Calculated properties

Calculations on ordered ZnTe0.75Se0.25 (space group P-43m) with DFT-LDA yield a volume per atom of 25.7 A^3/atom.

Calculations on CaFe2O4-type Co2CaO4 (+0.5% [100] uniaxial strain) with r²SCAN yield an electron band mass of 1.89 m_0.

Calculations on VWGeSi3 (space group Cm) with optB88-vdW yield a formation enthalpy of -0.07 eV atom⁻¹.

Calculations on vanadium niobium carbide (VNbC2) (space group P-6m2) (at p = 10 GPa) with DFT-LDA (remark: doubtful) yield a volume per atom of 9.7 A^3/atom.

With rev-vdW-DF2, we obtain for vanadium lead sulfide (VPbS2) (space group P6_3/mmc) (-3% (11-20) biaxial strain) a calculated Eg of 0.00 eV.

With GGA-PBE, we obtain for yttrium nickel carbide (Y3Ni7C2) (space group P6_3/mmc) a unit-cell edge length a of 5.129 Å and a length of lattice vector c of 13.89 Å.

With MACE-MPA-0 (machine-learned potential), we obtain for Co2Pd3Si10 (space group I4/mmm) a formation enthalpy of -0.30 eV atom⁻¹.

Calculations on L12 GaPt3 with GGA-PBEsol yield a volume per atom of 14.7 A^3/atom. In experiments on GaPt3 (P4/mbm), the volume is 14.76 Å³/atom (diffraction).

Calculations on Cs2PtCl6 (space group Fm-3m) with TPSS yield a volume per atom of 33.7 A^3/atom. When it is measured, the volume is 29.35 Å³/atom (diffraction).

Calculations on indium gallium aluminum nitride (InGaAlN3) (space group Cc) with HSE06@PBE yield a calculated direct band gap of 2.871 eV.

With GGA-PBEsol, we obtain for magnesium zinc hafnium oxide (MgZnHf2O6) (space group R3) (-0.8% (0001) biaxial strain) a strain energy Es of 1.899 meV atom⁻¹ and an avg. in-plane stress (+ = tension) of -3.115 GPa.

With GGA-PBE, we obtain for yttrium aluminum oxide (Y3AlO6) (space group Cm) a volume per atom of 13.4 A^3/atom.

Calculations on zinc oxide (ZnO) (space group P6_3mc) with DFT-LDA yield a calculated direct band gap of 0.587 eV. When ZnO (wurtzite, P63mc) is measured, the band gap is 3.4 eV (300 K).

Calculations on SnSi11 (space group C222) (+0.8% biaxial strain in the (001) plane) with r²SCAN yield a longest Sn bond length in the first coordination shell of 2.824 Å and a strain perpendicular to the (001) plane of -0.563 %.

With GW (G0W0@LDA), we obtain for tin oxide (SnO2) (space group P4_2/nmc) a calculated direct band gap of 2.121 eV. When SnO2 (tetragonal, P42/mnm) is measured, the band gap is 3.6 eV.

Calculations on a two-dimensional (2D) nanosheet of molybdenum sulfide (MoS2) (in-plane εxx = εyy = -1.2%) with GLLB-SC yield a calculated direct band gap of 2.447 eV.

With GGA-PBEsol, we obtain for SbTe4 (space group P4/mcc) (+0.8% (001) biaxial strain) an avg. in-plane stress (+ = tension) of 1.053 GPa.

With GGA-PBEsol, we obtain for CsTe2S6 (space group R-3m) a density of states within about 0.4 eV of the Fermi energy of 0.524 states/eV per atom.

With PBEsol+D3(BJ), we obtain for AlB2-type MgB2 (space group P6/mmm) (+4.5% [1-100] uniaxial strain) a volume per atom of 9.5 A^3/atom. In the lab, unstrained MgB2 (P6/mmm) shows a volume of 9.68 Å³/atom (diffraction).

Calculations on copper indium aluminum oxide (Cu2InAlO4) (space group P-3m1) with GGA-PBEsol yield an elastic tensor component C33 of 449.8 GPa and an elastic tensor component C44 of 24.11 GPa.

With DFT-LDA, we obtain for magnesium lead oxide (MgPbO2) (space group Amm2) an electron band mass of 0.41 m_0.

With HSE, we obtain for PtVSSe3 (space group P3m1) (shear strain of +4.5% between the [1-100] and [0001] directions) a largest local magnetic moment (spin contribution) of 1.630 Bohr magnetons.

With r²SCAN, we obtain for zirconium silicide (ZrSi) (space group Cmmm) a density ρ of 5.418 g cm⁻³, a mean NN distance of 2.729 Å, a unit-cell edge length a of 3.920 Å, a b of 4.913 Å, a length of lattice vector c of 3.798 Å and a ⟨dNN⟩ (Zr site, 12-fold coordination) of 2.992 Å. When ZrSi (phase not stated) is measured, the density is 5.56 g/cm³ (X-ray).

Calculations on a sheet of W2HfS3Se3 with GGA-PBE (remark: doubtful) yield an electron affinity χ of 5.23 eV.